Simulation summary

crystal  space group  case  functional  remark  result  measured
Mg4CuZn  I422  -  PET-MAD-S 1.6 (machine-learned potential)  -  bulk modulus 53 GPa  -
Ni3InAl2 (110) surface  P4/mmm  thickness t = 4.1 Å  HSE06  -  calculated band gap 0.00 eV  -
YNi2Ga  -  film, in (11-20) orientation,, roughly 12 angstroms thick, using the ordered phase's crystallographic axes, outermost gallium atoms replaced by indium  HSE06  -  work function 4.25 eV  -
Sr2RhPtN  P4/mmm  O substituting for N, 1 in 6  MACE-MPA-0 (machine-learned potential)  -  substitution energy -2.59 eV  -
Mg5Pd6Sn (001) surface  P2/m  thickness t = 19.9 Å  r2SCAN+rVV10  -  surface energy 1.45 J/m2  -
Ca3CrN3  Cmcm  -  MS-B86bl  -  calculated band gap 0.00 eV  -
Hf5SSe9  P3m1  neutral point defect V_Se (site 3 of 9), relative to the pure elements, supercell of 45 atoms  r2SCAN+D3(BJ)-ATM  -  formation energy 4.11 eV  -
WReS3Se  Cm  -  MS-PBEl  -  density of states within about 0.2 eV of the Fermi level 0.458 states/eV per atom  -
In3Al5PAs7  Pm  neutral point defect V_As (site 2 of 7), 32-atom supercell  HSE06  -  calculated widest gap near the Fermi level 0.716 eV; calculated gap between filled and empty levels 0.000 eV  -
W2Mo4NbCrC8  Cm  -  OFR2  doubtful: it includes the strain energy of another functional's geometry  energy of mixing from WMo2CrC4 and WMo2NbC4 in the Imm2 structure 3.943 meV/atom  -
TiNi2CuAl2 (010) surface  Amm2  thickness t = 4.2 Å  r²SCAN  -  calculated band gap 0.00 eV  -
V4Ru3Co (110) surface  P4/mmm  thickness t = 4.2 Å  r²SCAN  doubtful  mean distance to the nearest neighbour 2.421 Å; distance between the film's outermost nuclei 2.124 Å; shortest distance between two atoms 2.369 Å  -
Y4GaN3  P63/mmc  neutral N interstitial, 48-atom cell, from the pure elements  HSE06  doubtful: it includes the strain energy of another functional's geometry  formation energy 0.42 eV  -
CaMnF6  Fm-3m  Fe substituting for Mn, 1 in 4  WC  doubtful: it includes the strain energy of another functional's geometry  substitution energy 2.51 eV  -
Mo5Cr3N8  Pmm2  -  PBEsol+DMFT  -  largest lasting moment of a d shell in the paramagnet 0.531 μB; largest instantaneous moment of a d shell 1.952 μB  -
Au5CuBi4  -  film, in (110) orientation,, film thickness ~12 Å  r²SCAN  -  work function 4.36 eV  -
Hf2PtS3Se3  -  atomically thin sheet  LDA  doubtful  electron affinity 5.11 eV  -
NaMgSb  P4/nmm  -  r²SCAN  -  formation energy -0.65 eV/atom  -
lithium hexafluoroplatinate(IV) (Li2PtF6)  P42/mnm  (100) surface plane, thickness t = 7.0 Å  HISS  -  ionization energy 9.57 eV  -
strontium zinc oxide (SrZnO2)  Pna21  (100) surface plane, thickness t = 9.4 Å  vdW-DF-cx  doubtful: it includes the strain energy of another functional's geometry  surface energy 0.99 J/m2  -
TiAuAl2  P4/mmm  neutral point defect V_Ti, relative to the pure elements, supercell of 32 atoms  PBEsol  -  formation energy 1.91 eV  -
Rh6NiAl5 (010) surface  Cmmm  thickness t = 18.8 Å  HSE06  -  calculated band gap 0.00 eV  -
Mg8Pd2Sn3  Cmmm  neutral Mg vacancy (7-fold site), 26-atom cell  r²SCAN  -  density of states within about 0.4 eV of the Fermi level 0.321 states/eV per atom  -
ZnGeO3  Pnma  Co substituting for Ge, 1 in 8  PBEsol  doubtful  substitution energy 2.87 eV  -
Cu3Ag2Al4  Imm2  -  r²SCAN  -  volume 14.3 Å³/atom  -
RuPtGa2  P4/mmm  neutral Ga-on-Ru antisite, 32-atom cell  PBEsol  doubtful: the average over energy may be far from the value at the Fermi level itself, and can even change the other way  density of states within about 0.4 eV of the Fermi level 0.346 states/eV per atom  -
Ti2GaC MAX phase  -  point defect Ir_Ga, 1 in every 8 substituted  PBEsol  -  substitution energy 1.13 eV  -
Hg6ZnSe3Te4  Cm  neutral point defect Se_i, relative to the pure elements, supercell of 42 atoms  SevenNet-l3i5 (machine-learned potential)  -  formation energy 0.64 eV  -
YbNi4P2  P42/mnm  (001) surface, 7.1 Å film  r²SCAN  -  mean distance to the nearest neighbour 2.292 Å; distance between the film's outermost nuclei 5.714 Å; shortest distance between two atoms 2.175 Å  -
α-sodium metavanadate (001) surface  C2/c  thickness t = 11.1 Å  HSE06  -  calculated band gap 4.75 eV  bulk NaVO3 (C2/c): band gap = 3.1 eV (powder, 295 K, diffuse reflectance)
BaPd6Sb4  P-6m2  Bi substituting for Sb (9-fold site), 1 in 12  r²SCAN  -  lattice constant a 7.728 Å; lattice constant c 4.372 Å; mean distance from the doped site to its 9 nearest neighbours 2.894 Å; change in volume per atom 1.049 %  -
CuAu-type LiBi (110) surface  -  thickness t = 21.3 Å  PBEsol  -  density of states within about 0.2 eV of the Fermi level 0.285 states/eV per atom  -